Calculated properties

Task: estimate the PBEsol result for a (110) slab of SnSeTe [C2/m, no. 12] (t_film = 7.6 Å).
Answer: specific surface energy 0.33 J m-2

Task: estimate the HSE06 result for the (10-10) surface of BaY2S3 [P-3m1] (6.9 Å film).
Answer: computed electronic band gap 0.00 eV

Q: What does r²SCAN+rVV10 give for the (11-20) surface of NiGeO3 [R-3] (9.9 Å film) (remark: doubtful: it includes the strain energy of another functional's geometry)?
A: The specific surface energy is 1.91 J m-2.

Q: What does r²SCAN give for a substitutional molybdenum impurity at the tungsten site (next to 8 Al and 4 Co) in W4CoCuAl10 [P4/mmm, no. 123] (12.5% Mo doping)?
A: The a-axis lattice constant is 3.759 angstrom, the unit-cell parameter c is 16.38 angstrom, the ⟨d⟩ from the doped site to its 12 NNs is 2.697 angstrom and the ΔV_atom/V_atom is 0.072 %.

Task: estimate the r²SCAN result for CoSeS [P213, no. 198].
Answer: a-axis lattice constant 5.631 angstrom

Task: estimate the r²SCAN result for a neutral iron antisite on the copper site in CuFeCl3Br [P1, no. 1] (supercell size: 24 atoms) (remark: doubtful: the moment doesn't fit the electron count, so bands are partly filled on this k-mesh).
Answer: total magnetic moment per cell 3.862 Bohr magnetons and largest local magnetic moment (spin contribution) 3.715 Bohr magnetons

Q: What does r²SCAN+D3(BJ)-ATM give for a (110) slab of CdHg2Se2Te [Cmc21, no. 36] (t_film = 13.2 Å)?
A: The valence band maximum below the vacuum level is 5.52 eV.

Q: What does HSE06 give for a film with its surfaces parallel to the (100) planes of Hf3Si (~11 Å thick, outermost Hf replaced by Ti)?
A: The net magnetization is 0.05 μ_B/atom.

Q: What does SCAN+rVV10 give for a (100) slab of arsenopyrite-type rhodium diphosphide (t_film = 5.3 Å) (remark: doubtful: it includes the strain energy of another functional's geometry)?
A: The specific surface energy is 1.46 J m-2.

Task: estimate the r²SCAN+D4 result for In3Ga2AsSb4 [Imm2] (remark: doubtful: the gap is so narrow that the bands may be crossed or inverted).
Answer: computed minimum vertical band gap 0.020 eV

Q: What does SevenNet-0 (machine-learned potential) give for antifluorite lithium sulphide?
A: The E_f is -1.31 eV atom⁻¹.
In the lab, it shows a formation enthalpy of -1.52 eV/atom (298 K, thermochemical tables).

Q: What does r²SCAN+D3(BJ) give for a substitutional bismuth impurity at the magnesium site (site 2 of 2) in magnesium orthovanadate [Cmce, no. 64] (1 out of 6)?
A: The total magnetic moment per cell is 1 Bohr magnetons and the largest local magnetic moment (spin contribution) is 0.412 Bohr magnetons.

Q: What does HISS give for Ga substituting for Al in TiCu2Al [Fm-3m] (1 in 8)?
A: The density of electronic states g(E) within roughly 0.4 eV on either side of the Fermi level is 0.314 states/eV per atom.

Task: estimate the LDA result for VMnAl2 [F-43m] (remark: doubtful: the gap is so narrow that the bands may be inverted).
Answer: direction-averaged hole mass mh (harmonic mean) 0.541 m_e

Q: What does BEEF-vdW give for CsPbSb [Cmc21, no. 36]?
A: The computed electronic band gap is 0.48 eV.

Q: What does MACE-MPA-0 (machine-learned potential) give for Ta6TiC7 [R-3m, no. 166]?
A: The compression modulus is 359 GPa.

Q: What does r²SCAN give for Ge substituting for Sb in Cs2K2ZnSb2 [R-3m] (1 in 8)?
A: The energy of substitution is 2.06 eV.

Q: What does HSE06 give for Ag8Cu8Ti4SeS15 [Cm, no. 8]?
A: The a-axis lattice constant is 24.80 angstrom, the b is 7.921 angstrom and the unit-cell parameter c is 7.926 angstrom.

Q: What does HSE06 give for MgY2ScC [P4/mmm, no. 123]?
A: The density of electronic states g(E) within roughly 0.4 eV on either side of the Fermi level is 0.657 states/eV per atom.

Q: What does MS-B86bl give for a (101) slab of MgTaN2 [I41/amd, no. 141] (t_film = 7.7 Å) (remark: doubtful)?
A: The WF is 2.28 eV.

Task: estimate the HSEsol result for a (100) slab of CsRbSb2S4 [C2, no. 5] (t_film = 15.8 Å).
Answer: electron affinity χ 2.21 eV

Q: What does r²SCAN+rVV10 give for a neutral tantalum vacancy in Ta2WMoSe8 [P-6m2, no. 187] (supercell size: 36 atoms)?
A: The density of electronic states g(E) within roughly 0.4 eV on either side of the Fermi level is 0.338 states/eV per atom.

Q: What does PBEsol give for a freestanding sheet of ordered HfS0.5Se1.5?
A: The electron affinity χ is 5.05 eV.

Q: What does HSE06 give for a neutral cobalt vacancy in Hf2V3Co [R-3m, no. 166] (supercell size: 24 atoms) (remark: doubtful: the average over energy may be far from the value at the Fermi level itself, and can even change the other way)?
A: The density of electronic states g(E) within roughly 0.4 eV on either side of the Fermi level is 0.790 states/eV per atom.

Task: estimate the evGW0@r²SCAN result for a substitutional rhodium impurity at the zinc site in zinc-blende ZnTe (1 out of 16).
Answer: computed electronic gap between occupied and empty levels 1.111 eV

Task: estimate the HSE06 result for the (10-10) surface of MnHfF6 [R-3] (6.7 Å film).
Answer: valence band maximum below the vacuum level 8.77 eV

Q: What does PBEsol give for a substitutional rhenium impurity at the tungsten site in tungsten(VI) oxide [P-421m, no. 113] (1 out of 8) (remark: doubtful)?
A: The total magnetic moment per cell is 0.333 Bohr magnetons and the largest local magnetic moment (spin contribution) is 0.044 Bohr magnetons.

Task: estimate the r²SCAN result for a (11-20) slab of Ge6SiC [R3m, no. 160] (t_film = 9.5 Å).
Answer: specific surface energy 0.87 J m-2

Q: What does r²SCAN give for a (10-10) slab of LaNiAl4Ge2 [R-3m, no. 166] (t_film = 5.9 Å)?
A: The density of electronic states g(E) within roughly 0.2 eV on either side of the Fermi level is 0.471 states/eV per atom.

Q: What does EV93 give for a (100) slab of V3Co7 [C2/m, no. 12] (t_film = 6.2 Å) (remark: doubtful)?
A: The net magnetization is 0.29 μ_B/atom.

Q: What does HSE06+BSE give for a freestanding sheet of antimony phosphide [R3m, no. 160] (layer count 1)?
A: The Eb^exc of the direct-exciton ground state is 0.648 eV and the lowest bright exciton energy is 2.051 eV.

Q: What does BLYP give for a substitutional ruthenium impurity at the gallium site in rhombohedral perovskite lanthanum gallate (1 out of 8)?
A: The total magnetic moment per cell is 1 Bohr magnetons and the largest local magnetic moment (spin contribution) is 0.724 Bohr magnetons.